As measured, Rb2CO3 (P21/c) has a volume of 17.97 Å³/atom (diffraction). According to revTPSS, Rb2CO3 (P21/c) has a volume of 19 Å3/atom.

In the lab, KAg2SbS4 (I-42m) shows a volume of 25.01 Å³/atom (diffraction). At the optB88-vdW level, KAg$_{2}$SbS$_{4}$ (I$\bar{4}$2m) shows a volume of 25 Å3/atom.

Experiment gives Bi2WO6 (Pca21) a = 5.434, b = 16.426, c = 5.456 Å (powder XRD, on the paper's own axes). According to GGA-PBEsol, russellite bismuth tungstate has an a of 5.451 Å, a lattice constant b of 16.515 Å and a cell length c of 5.455 Å.

According to HSEsol, Fe$_{2}$BP$_{3}$O$_{12}$ (P6$_{3}$/m) has a formation energy per atom of -2.3 eV per atom.

In experiments on TiB2 (P6/mmm), the formation enthalpy is -305 kJ/mol (hexagonal). According to HSE, AlB2-type titanium diboride has a formation energy per atom of -1.1 eV per atom.

According to HSE, spinel zinc gallate (Fd$\bar{3}$m) (remark: the highest polar mode's) has a zone-center transverse-optic mode frequency ω$_{TO}$ of 556 1/cm.

As measured, In (I4/mmm) has a longitudinal speed of sound of 2460 m/s (tetragonal, 293 K), a transverse speed of sound of 0.74 km/s (293 K) and a Debye temperature of 108 K (low-temperature value). At the SCAN level, In (I4/mmm) shows a longitudinal sound velocity of 2.55 km/s, a transverse sound velocity of 0.796 km/s and a Debye temp. of 71.7 K.

In the lab, HgF (I4/mmm) shows a formation enthalpy of -246.2 kJ/mol, or -1.276 eV/atom (298 K). At the PET-OMat (a learned potential that was trained on PBE), at its own relaxed structure and not DFT's level, mercurous fluoride (HgF) (I4/mmm) shows a formation energy per atom of -1.2 eV per atom.

At the BLYP level, rocksalt chromium nitride (remark: in its own antiferromagnetic order) shows a net spin moment of 0.0 μB/atom.

According to r²SCANh, cadmium chloride (CdCl$_{2}$) (R$\bar{3}$m) (remark: the highest polar mode's) has a zone-center transverse-optic mode frequency ω$_{TO}$ of 208 1/cm.

When Ca3Al2Si3O12 (Ia-3d) is measured, the volume is 10.39 Å³/atom (293 K, diffraction). According to GGA-PBE, grossular (Ca$_{3}$Al$_{2}$Si$_{3}$O$_{12}$) has a volume of 11 Å3/atom.

At the MS2 level, NdGaO3 (Pnma) (remark: without LO-TO splitting) shows a maximum zone-center phonon frequency (no LO-TO splitting) of 675 1/cm.